Computed values

At the r2SCAN+rVV10 level, tetragonal LaC2 in I4/mmm shows a shear modulus of 40 GPa and a Young's modulus of 105 GPa. According to r²SCAN, Sc16RuAl47 in I4/mmm has a shear modulus of 79 GPa and a Young's modulus of 186 GPa. According to r²SCAN, HfTi2Sn in Cmcm has a shear modulus of 69 GPa and a Young's modulus of 172 GPa. At the r²SCAN level, MnIr2Al4 in R-3m shows a shear modulus of 86 GPa and a Young's modulus of 220 GPa. According to r2SCAN+rVV10, Dy5Bi4Te in I4/m has a shear modulus of 40 GPa and a Young's modulus of 99 GPa. According to PBEsol, CaGa2 in P63/mmc has a shear modulus of 48 GPa and a Young's modulus of 112 GPa. According to r²SCAN, Hf2ZrN4 in I-42d has a shear modulus of 115 GPa and a Young's modulus of 291 GPa. According to PBEsol, Ir3Zn in R-3m has a shear modulus of 133 GPa and a Young's modulus of 349 GPa. According to r²SCAN, Sc15SnGe32 in Cm has a shear modulus of 44 GPa and a Young's modulus of 111 GPa. At the r²SCAN level, TlSc4Se3 in Cmmm shows a shear modulus of 42 GPa and a Young's modulus of 106 GPa. According to r2SCAN+rVV10, Hf2BBi in P6_3/mmc has a shear modulus of 64 GPa and a Young's modulus of 163 GPa. At the PBEsol level, HfZnAl in Imma shows a shear modulus of 91 GPa and a Young's modulus of 219 GPa. At the r²SCAN level, NbV in Pm-3m shows a shear modulus of 35 GPa and a Young's modulus of 97 GPa. Experimentally, NbV (alloy, Im-3m) has a shear modulus of 39.7 GPa (Hill average of constants from in-situ neutron diffraction) and a Young's modulus of 109.7 GPa (Hill average of constants from in-situ neutron diffraction). According to r²SCAN, W2Mo in Fmmm has a shear modulus of 150 GPa and a Young's modulus of 387 GPa. According to r2SCAN+U, Ni15Ti4O24 in P-3m1 has a shear modulus of 81 GPa and a Young's modulus of 213 GPa. According to r2SCAN+rVV10, YScS2 in R-3m has a shear modulus of 54 GPa and a Young's modulus of 139 GPa. According to r²SCAN, Ni5Zn2Si in I4/mmm has a shear modulus of 75 GPa and a Young's modulus of 199 GPa. At the r²SCAN level, Ca2InN in Cmcm shows a shear modulus of 34 GPa and a Young's modulus of 82 GPa. At the r²SCAN level, Ba3Pt2Sb3 in P-62m shows a shear modulus of 15 GPa and a Young's modulus of 40 GPa. At the r²SCAN level, SrCa2Cu2 in Cmc2_1 shows a shear modulus of 13 GPa and a Young's modulus of 33 GPa. At the r2SCAN+rVV10 level, MgBe4Te5 in I-4m2 shows a shear modulus of 31 GPa and a Young's modulus of 79 GPa. According to r2SCAN+rVV10, CdAu2GeSe2S2 in C2 has a shear modulus of 13 GPa and a Young's modulus of 36 GPa. At the r²SCAN level, Fe5Pt in Cmmm shows a shear modulus of 83 GPa and a Young's modulus of 219 GPa. At the r²SCAN level, La2Pd5Zn5 in Pmmm shows a shear modulus of 35 GPa and a Young's modulus of 96 GPa. At the r2SCAN+rVV10 level, Ga2AsSe in P4/mmm shows a shear modulus of 51 GPa and a Young's modulus of 127 GPa. At the r2SCAN+rVV10 level, Sr2PdGa in Amm2 shows a shear modulus of 15 GPa and a Young's modulus of 41 GPa. At the r²SCAN level, Fe5Ir3 in Cmmm shows a shear modulus of 114 GPa and a Young's modulus of 295 GPa. At the r²SCAN level, Ti3V3C in Fd-3m shows a shear modulus of 51 GPa and a Young's modulus of 138 GPa. According to r²SCAN, Ti5Al2C3 in R-3m has a shear modulus of 132 GPa and a Young's modulus of 310 GPa. At the r²SCAN level, Sc2RhIn in P4/mmm shows a shear modulus of 37 GPa and a Young's modulus of 99 GPa. At the r2SCAN+rVV10 level, KMgSb in P6_3/mmc shows a shear modulus of 18 GPa and a Young's modulus of 42 GPa. According to r2SCAN+rVV10, Ba3P4 in Fdd2 has a shear modulus of 21 GPa and a Young's modulus of 54 GPa.